Computed values

With N12, we obtain for Ba1 Cu2 S4 Ti1 (I222, No. 23) (under 4.5 GPa) a volume of 20 Å³ per atom.

Calculations on Ag1 Ge1 (P6/mmm, No. 191) with PET-OMAD-S (machine-learned potential) yield a volume of 20 Å³ per atom.

Calculations on Y4LuSb5 (I4/m) with DFT-PBEsol yield a volume of 28 Å³ per atom.

With DFT-r2SCAN, we obtain for L12 CoPt$_3$ (ε_[110] = +0.75%, uniaxial) a volume of 14 Å³ per atom. Measurements on unstrained CoPt3 (Pm-3m) find a volume of 14.06 Å³/atom (diffraction).

Calculations on Ga3 Pd1 Sr2 (Fmmm, No. 69) with PET-MAD-S 1.6 (machine-learned potential) yield a volume of 25 Å³ per atom.

Calculations on Br3 Ge1 H1 (P6$_3$, No. 173) with MACE-MPA-0+D3(BJ) (machine-learned potential) yield a volume of 31 Å³ per atom.

With PET-OMat-S+D3(BJ) (machine-learned potential), we obtain for ordered Fe$_2$Si$_{1.5}$Ge$_{1.5}$ (C222, No. 21) a volume of 13 Å³ per atom.

With DFT-r2SCAN, we obtain for Ag1 In2 Ni1 Pd2 (P3m1, No. 156) (biaxially strained by -1% in the (11$\bar{2}$0) plane) a volume of 16 Å³ per atom.

With BEEF-vdW, we obtain for T′-type La$_3$Ni$_2$O$_6$ a volume of 14 Å³ per atom. When it is measured, the volume is 13.83 Å³/atom (298 K, diffraction).

Calculations on Li2 Mn1 Se4 Si1 (I$\bar{4}$2m, No. 121) with DFT-PBEsol yield a volume of 23 Å³ per atom.

With DFT-PBEsol, we obtain for Ga1 Ni5 P1 (P4/mmm, No. 123) (biaxially strained by -0.8% in the (100) plane) a volume of 11 Å³ per atom.

With PET-OMat-S (machine-learned potential), we obtain for Fe9 Hf2 Sc1 (R$\bar{3}$m, No. 166) (biaxially strained by +1.5% in the (0001) plane) a volume of 14 Å³ per atom.

Calculations on Mo3 Nb2 Ta1 (P2/m, No. 10) with DFT-PBEsol yield a volume of 16 Å³ per atom.

With DFT-PBEsol, we obtain for VPt3 (P63/mmc) (no spin) a volume of 14 Å³ per atom. Experimentally, VPt3 (Pm-3m) has a volume of 14.59 Å³/atom (diffraction).

With DFT-PBEsol, we obtain for foordite SnNb$_2$O$_6$ (biaxially strained by +1.5% in the (001) plane) a volume of 13 Å³ per atom. When unstrained SnNb2O6 (C2/c) is measured, the volume is 12.87 Å³/atom (diffraction).

Calculations on ordered Mg$_3$Si$_{0.5}$Ge$_{1.5}$ (Amm2, No. 38) with SevenNet-l3i5 (machine-learned potential) yield a volume of 20 Å³ per atom.

Calculations on O2 S1 Yb2 (P$\bar{3}$m1, No. 164) with SevenNet-l3i5 (machine-learned potential) yield a volume of 17 Å³ per atom.

Calculations on Al1 N3 Ti4 (P6$_3$/mmc, No. 194) (biaxially strained by +2.4% in the (0001) plane) with MACE-MPA-0 (machine-learned potential) yield a volume of 12 Å³ per atom. Experimentally, unstrained Al1 N3 Ti4 (P63/mmc) has a volume of 11.33 Å³/atom (diffraction).

With DFT-PBEsol, we obtain for Mn4 P3 (C2/m, No. 12) (under 9 GPa) a volume of 11 Å³ per atom.

Calculations on Fe1 Pd1 Pt1 Te6 (P312, No. 149) with DFT-PBEsol yield a volume of 23 Å³ per atom.

With SevenNet-l3i5 (machine-learned potential), we obtain for Ag2 Cu1 Sn3 (R$\bar{3}$c, No. 167) a volume of 22 Å³ per atom.

With HISS, we obtain for VPd7 (Fm-3m) a volume of 15 Å³ per atom.

With DFT-r2SCAN, we obtain for Al1 B1 N2 (Pca2$_1$, No. 29) (biaxially strained by -1.5% in the (001) plane) a volume of 8 Å³ per atom.

Calculations on Hf1 In5 Ir1 (P4/mmm, No. 123) with WC yield a volume of 21 Å³ per atom.